Calculated properties

| crystal | space group | system | theory | result | experiment |
|---|---|---|---|---|---|
| PtTe | R-3m | at a (0001) biaxial strain of -1% | PBE | lattice constant a 3.926 Å; lattice constant c 21.14 Å | unstrained PtTe (R-3m): a = 3.958, c = 19.819 Å (295 K, powder X-ray diffraction) |
| scandium oxide | R-3 | - | PBEsol | lattice constant a 5.371 Å; lattice constant c 14.65 Å; density 3.753 g/cm³; mean distance to the nearest neighbour 2.055 Å; mean distance from Sc to its 6 nearest neighbours 2.125 Å | Sc2O3 (Ia-3): density = 3.9 g/cm³ |
| Si3H | P-3m1 | - | rev-vdW-DF2 | lattice constant a 3.853 Å; lattice constant c 11.26 Å; density 1.956 g/cm³; mean distance to the nearest neighbour 1.931 Å; mean spacing of the layers 11.26 Å | - |
| Si5C3Ge2 | Cm | - | PBE | lattice constant a 11.16 Å; lattice constant b 3.333 Å; lattice constant c 8.569 Å; density 3.804 g/cm³; mean distance to the nearest neighbour 2.004 Å; β of the conventional cell 118.2 ° | - |
| Y2HfO5 | Cmcm | - | PBE | lattice constant a 4.107 Å; lattice constant b 11.22 Å; lattice constant c 10.88 Å; density 5.779 g/cm³; mean distance to the nearest neighbour 2.121 Å; shortest distance between two atoms 2.023 Å | - |
| Si2CGe | Cm | Bi substituting for Ge (site 3 of 4), 1 in 8 | PBE | lattice constant a 13.58 Å; lattice constant b 3.377 Å; lattice constant c 12.31 Å; mean distance from the doped site to its 4 nearest neighbours 2.711 Å; change in volume per atom 1.325 % | - |
| hexagonal cadmium sulfide | - | at a (0001) biaxial strain of -1.6% | PBE | lattice constant a 4.133 Å; lattice constant c 6.939 Å | unstrained CdS (P63mc): a = 4.135, c = 6.712 Å (298 K, powder X-ray diffraction) |
| ordered Ge2.5Si0.5N4 | F-43m | - | PBEsol | lattice constant a 8.151 Å | - |
| InGa3Al2N6 | Pm | - | r²SCAN | lattice constant a 5.566 Å; lattice constant b 3.207 Å; lattice constant c 7.885 Å | - |
| ZrSnTe4 | P-3m1 | - | PBE+D3(BJ) | lattice constant a 3.999 Å; lattice constant c 12.95 Å | - |
| TaNbCN | Pmm2 | - | PBEsol | lattice constant a 3.124 Å; lattice constant b 4.393 Å; lattice constant c 6.290 Å | - |
| ordered Sn0.25Ge0.625Si0.125 | P3m1 | antimony dopant on a tin site (next to 1 Ge and 3 Si), 1/8 substitution | PBE | lattice constant a 4.223 Å; lattice constant c 13.75 Å; mean distance from the doped site to its 4 nearest neighbours 2.675 Å; change in volume per atom 0.444 % | - |
| InGa5N6 | Cm | C substituting for N (site 1 of 6), 1 in 18 | PBE | lattice constant a 12.17 Å; lattice constant b 3.255 Å; lattice constant c 7.850 Å; mean distance from the doped site to its 4 nearest neighbours 2.058 Å; change in volume per atom 0.534 % | - |
| InGaAs2 | R3m | - | PBE | lattice constant a 4.224 Å; lattice constant c 41.46 Å | - |
| VMoS2Se2 | P-6m2 | tungsten dopant on a molybdenum site, biaxially strained by +2.4% in the ordered crystal's own (0001) plane, 1 out of 4 | PBE+D3(BJ) | lattice constant a 3.284 Å; lattice constant c 12.15 Å; mean distance from the doped site to its 6 nearest neighbours 2.429 Å; change in volume per atom 0.162 % | - |
| ordered CuGa0.5Al0.5O2 | P-3m1 | - | PBE | lattice constant a 2.948 Å; lattice constant c 11.48 Å; density 5.529 g/cm³; mean distance to the nearest neighbour 1.898 Å; shortest distance between two atoms 1.871 Å | - |